Calculations on CaTiNi2 (space group P4/mmm) with MACE-MPA-0 (machine-learned potential) yield a volume per atom of 17 Å³/atom.
Calculations on KHCl2 (space group I4/mcm) with GGA-PBEsol yield a CBM effective mass of 0.42 m₀.
With GGA-PBEsol, we obtain for MnGa2S4 (space group I-4) (+3% biaxial strain in the (001) plane) (remark: without LO-TO splitting) a highest Γ-point phonon frequency of 348 cm-1.
With GGA-PBEsol, we obtain for AlKCs2Cl6 (space group #225) a lowest optical-branch frequency at the BZ center (negative for an imaginary mode) of 13.60 cm-1, an average ε_∞ of 2.787, an orientationally averaged refractive index in the long-wavelength limit of 1.669 and an optical birefringence (extraordinary minus ordinary) of 0.000.
With r²SCAN, we obtain for NbTa3As2P2 (space group #8) a volume per atom of 17 Å³/atom.
With WC, we obtain for Pd2Cr3 (space group #69) an electronic DOS in a window of about ±0.4 eV centered on the Fermi energy of 1.050 states/eV per atom.
With SevenNet-0 (machine-learned potential), we obtain for Fe6Co2NiSi3 (space group Imm2) a shear modulus (VRH average) of 41.96 GPa, a VRH-averaged elastic modulus E of 117.4 GPa, a maximum phonon frequency at Γ (simulation cell) of 345.6 cm-1, a mixing enthalpy with respect to F-43m Fe2CoSi and F-43m Fe2NiSi of -4.293 meV atom⁻¹, a Poisson's ratio (Voigt–Reuss–Hill average) of 0.399 and a speed of sound (longitudinal, polycrystalline) of 5.785 km s⁻¹.
With PET-MAD-S 1.6 (machine-learned potential), we obtain for CTiV (space group #156) (1:1 superlattice) (remark: doubtful: the cell is unstable against strain in DFT) a B_0 of 166 GPa.
With LDA, we obtain for hexagonal lithium antimonide (space group #194) a volume per atom of 19 Å³/atom. In the lab, Li3Sb (P63/mmc) shows a volume of 19.88 Å³/atom (diffraction).
Calculations on ordered Mg0.5Zn0.5Se (space group #31) with HSE12s (remark: doubtful: it includes the strain energy of another functional's geometry) yield a mixing enthalpy with respect to P42/mnm MgSe and P42/mnm ZnSe of 10.52 meV atom⁻¹.
With r²SCAN, we obtain for In2YCsI4Br2 (space group #1) (+2% [001] uniaxial strain, lateral dimensions fixed) (remark: without LO-TO splitting) a highest Γ-point phonon frequency of 175 cm-1.
With LDA, we obtain for Cd2HgZnTe4 (space group Pmm2) a CBM effective mass of 0.03 m₀.